compound  space group  system  functional  remark  result  experiment
cubic Rb3Bi  -  -0.75% uniaxial strain along [111]  r2SCAN  -  volume 45 Å³ per atom  -
WMoN2  R3  -  PBEsol  -  volume 10 Å³ per atom  -
MoMnP2  P-3m1, trigonal  -  PBE  -  density 6.516 g/cm³; mean distance to the nearest neighbour 2.358 Å; lattice constant a 3.230 Å; lattice constant c 6.004 Å; mean distance from the Mo site to its 6 nearest neighbours 2.472 Å  -
zincblende aluminum phosphide  F-43m, cubic  +0.8% biaxial strain in the (110) plane  PBE0  -  theoretical band gap 3.1 eV  unstrained AlP (F-43m): band gap 2.45 eV (300 K)
SrSnTi2O6  P4/mmm, tetragonal  -  MACE-MPA-0 (machine-learned potential)  -  volume 12 Å³ per atom  -
Ga5AlP4As2  P3m1, trigonal  +0.8% uniaxial strain along [11-20]  PBE  -  mean transverse strain -0.167 %  -
RhCo  P-6m2  -  PW91  doubtful: it includes the strain energy of another functional's geometry  energy relative to the P63/mmc order -3.265 meV/atom  -
ordered PtSe1.75Te0.25  Cm, monoclinic  -1.6% biaxial strain in the (001) plane  rev-vdW-DF2  -  density of states within about 0.4 eV of the Fermi level 0.316 states/eV per atom; energy relative to the unstrained cell 3.784 meV/atom; mean in-plane stress, positive in tension -1.783 GPa  -
L11 CoPt  -  -  PBE  -  density of states within about 0.2 eV of the Fermi level 1.100 states/eV per atom; mean Fermi velocity 3.768 10⁵ m/s; spin polarisation near the Fermi level -66.61 %; largest spin moment on one atom 1.905 μB  CoPt (P4/mmm): ordered moment 1.7 μB (powder, for Co, neutron diffraction)
beta-germanium nitride  P63/m, hexagonal  -  r2SCAN  -  lattice constant a 8.052 Å; lattice constant c 3.083 Å; density 5.256 g/cm³; mean distance to the nearest neighbour 1.836 Å  a = 8.028, c = 3.077 Å (β); Ge3N4 (hexagonal): density 5.25 g/cm³ (powder, 298 K)
Rb2PdTe2  Immm, orthorhombic  +1.5% biaxial strain in the (001) plane  LDA  -  volume 33 Å³ per atom  -
lead (Pb)  Fm-3m, cubic  -  PBEsol  -  density of states within about 0.2 eV of the Fermi level 0.490 states/eV per atom; mean Fermi velocity 14.37 10⁵ m/s; Drude plasma energy (mean over directions) 9.552 eV; resistivity times mean free path, ρλ (mean over directions) 7.917 10⁻¹⁶ Ω m²  plasma energy 7.36 eV (Drude fit by eye to infrared optical constants)
Ba2SrTi3O9  P4mm, tetragonal  -  PBE  -  volume 13 Å³ per atom  -
PbSnS2  -  two-dimensional crystal, +1.5% biaxial strain in its plane  PBEsol  -  hole mass (harmonic mean over directions) 0.525 m_e  -
lanthanum yttrium oxide (LaYO3)  C2/m, monoclinic  -2% biaxial strain in the (001) plane  r2SCAN  -  hole mass (harmonic mean over directions) 1.906 m_e; energy relative to the unstrained cell 10.94 meV/atom; mean in-plane stress, positive in tension -5.701 GPa  -
matlockite (PbFCl)  P4/nmm  -  SevenNet-0 (machine-learned potential)  -  volume 21 Å³ per atom  volume 20.32 Å³/atom (diffraction)
ordered WS1.5Te0.5  P3m1, trigonal  -3.6% uniaxial strain along [1-100], other dimensions held  HSE06  -  theoretical smallest direct gap 1.720 eV  -
CaCdF4  P4/mmm, tetragonal  -  PET-MAD-S 1.6 (machine-learned potential)  -  formation energy -3.4 eV per atom  -
RuCoPtAg  Pmmm, orthorhombic  at 1.5 GPa  LDA (VWN)  -  density of states within about 0.2 eV of the Fermi level 1.627 states/eV per atom; mean Fermi velocity 2.523 10⁵ m/s; spin polarisation near the Fermi level -18.79 %; largest spin moment on one atom 1.500 μB  -
Tl2Ge2Cl3Br3  P-4m2  -  PBEsol  -  theoretical band gap 0.2 eV  -
ScCu2InO4  P-3m1, trigonal  -  HSEsol  -  theoretical smallest direct gap 2.801 eV  -
ordered Sn0.5Ge0.5O  -  two-dimensional crystal, +2.4% uniaxial strain along a shortest lattice vector  HSEsol  -  ionization potential 6.1 eV  -
Ge4S2SeTe  Pm, monoclinic  +1% biaxial strain in the (001) plane  rSCAN  -  hole mass (harmonic mean over directions) 0.636 m_e  -
tetragonal cesium superoxide  I4/mmm, tetragonal  -1.2% biaxial strain in the (001) plane  PET-OMAD-S (machine-learned potential)  -  energy relative to the unstrained cell 1.198 meV/atom; mean in-plane stress, positive in tension -0.753 GPa  -